DFT results

According to WC, SrLuFe2O5 in P4/mmm, tetragonal has a theoretical energy band gap of 0.00 eV.
At the evGW0@r2SCAN level, Li3TaO4 (trilithium tantalate) in I-43m, cubic shows a theoretical energy band gap of 7.31 eV. Experimentally, Li3TaO4 (alloy, Fm-3m) has a band gap of 4.65 eV.
According to TASK, CsTlHg2Sb2 in P-3m1, trigonal has a theoretical energy band gap of 0.00 eV.
According to GW (G0W0 from HSE06), Ga2AlN3 in P3m1, trigonal (+2% biaxial strain in the (0001) plane) has a theoretical energy band gap of 4.18 eV. When Ga2AlN3 (alloy, P63mc) is measured, the band gap is 4.09 eV (film, photoluminescence peak).
According to PBEsol, Ba3In2O6 in I4/mmm, tetragonal (-2.4% biaxial strain in the (001) plane) has a theoretical energy band gap of 1.04 eV. In experiments on unstrained Ba3In2O6 (tetragonal, I4/mmm), the band gap is 2.8 eV (powder).
At the r²SCAN level, Mo4Pd4AgAu3 in C2 shows a theoretical energy band gap of 0.00 eV.
According to r2SCAN0, Cu2CdSnTe4 in I-42m has a theoretical energy band gap of 1.43 eV.
At the PBEsol+DMFT level, Fe3Si2 in R-3m, rhombohedral shows a theoretical energy band gap of 0.00 eV.
At the HSE06 level, Rh2ZnNiBi8 in I4/mmm, tetragonal shows a theoretical energy band gap of 0.00 eV.
According to TM, CrPt3 in I4/mmm, tetragonal (spins parallel) has a theoretical energy band gap of 0.00 eV.
At the HSE06 level, Li2PbSnS2Se2 in C2, monoclinic shows a theoretical energy band gap of 2.60 eV.
According to DD-r2SCANH, orthorhombic BeSiN2 in Pna21 (-1% biaxial strain in the (010) plane) has a theoretical energy band gap of 7.44 eV.